First-principles data

Crystal; Symmetry; System; Functional; Remark; Volume [Å³/atom]; experiment
Sb2O3; Fd-3m; -; rev-vdW-DF2; -; 17.1; volume = 17.17 Å³/atom (diffraction)
Ti2WNiSi4 (titanium tungsten nickel silicide); Pm; +2.4% biaxial strain in the (001) plane; PET-OMat-S (machine-learned potential); -; 14.1; -
Y2AlInN4; Cm; -; LDA; -; 12.4; -
LiAg2Ge (lithium silver germanide); Fm-3m; -; GGA-PBE; -; 16.6; volume = 15.82 Å³/atom (diffraction)
CoAgCu2 intermetallic; Cmmm; -; EAM (force field); -; 13.3; -
RuCu9Al2 intermetallic; P-3m1; at 2.5 GPa; MACE-MPA-0 (machine-learned potential); -; 12.3; -
ordered PbSe0.5Te0.5; P4/mmm; P2/m order with 67% unlike pairs; GGA-PBE; -; 32.7; -
Ga5P2As3; Imm2; -; r²SCAN; -; 21.7; -
InGaPSb; P3m1; +1% biaxial strain in the (0001) plane; GGA-PBE; -; 28.5; -
Mg2CdCaTe4 (magnesium cadmium calcium telluride); Cm; -; GGA-PBEsol; -; 35.9; -
Hf2Ag intermetallic; I4/mmm; -1.5% biaxial strain in the (001) plane; CHGNet 0.3.0 (machine-learned potential); doubtful: it relaxed to a cell whose proportions differ from the given one's by over 8%; 20.4; -
MgSiO3; R3c; -; r2SCAN+rVV10; -; 8.3; MgSiO3 (Pbca): volume = 10.40 Å³/atom (diffraction)
GeSi3C; R3m; +1.2% biaxial strain in the (0001) plane; rev-vdW-DF2; -; 17.4; -
ZrGeO4; P-4m2; -; LDA; -; 10.2; ZrGeO4 (I41/a): volume = 10.41 Å³/atom (diffraction)
TiNb4CN4; C2/m; +1% uniaxial strain along [100]; r²SCAN; -; 10.7; -
WSn3O8 (tungsten tin oxide); Pmmm; +0.5% biaxial strain in the (100) plane; PET-OMAD-S (machine-learned potential); -; 12.2; -
WB4 (tungsten boride); Immm; -; GGA-PBEsol; -; 8.5; WB4 (P63/mmc): volume = 7.42 Å³/atom (diffraction)
YHO2; Pnma; -; MACE-MPA-0 (machine-learned potential); -; 12.3; -
ScAl3O6 (scandium aluminum oxide); R32; R32 order with 50% unlike pairs; SevenNet-0 (machine-learned potential); -; 9.5; -
SrCaCo2O5 (strontium calcium cobalt oxide); Pmmm; -0.8% biaxial strain in the (001) plane; MACE-MPA-0 (machine-learned potential); -; 12.4; -
Cs2Pb2F3I3; Pmm2; -; GGA-PBE; -; 42.2; -
rock-salt SnS; Fm-3m; -; rev-vdW-DF2; -; 25.5; volume = 24.39 Å³/atom (diffraction)
Sn3Si4C5Ge2; Cm; at 1.5 GPa; r²SCAN; -; 15.0; -
Ca2AlTaO6 (calcium aluminum tantalum oxide); P4/mmm; -; GGA-PBE; -; 11.8; -
Co4FePt3 intermetallic; I4/mmm; +1% biaxial strain in the (001) plane; EAM (force field); -; 12.3; -
Ba2Ca3Fe3Al6; R3m; -; GGA-PBE; -; 23.2; -
wurtzite GaN; P6_3mc; +2.4% biaxial strain in the (11-20) plane; GGA-PBE; -; 12.2; unstrained GaN (P63mc): volume = 11.52 Å³/atom (diffraction)
ordered GaTe0.5Se0.5; R3m; -2.25% biaxial strain in the (0001) plane; PBE+D3(BJ); -; 26.4; -
Cs2CuInBr6 (cesium copper indium bromide); I4/mmm; -; MACE-MPA-0 (machine-learned potential); -; 35.4; -
Ti2TaCu6Pt3 intermetallic; Pmm2; -; EAM (force field); doubtful: it relaxed to a cell whose proportions differ from the given one's by over 8%; 13.6; -
In2GaAlN4; I-4; -; GFN1-xTB (tight binding); -; 14.7; -
Ru3IrO8; C2/m; -; GGA-PBEsol; -; 10.4; -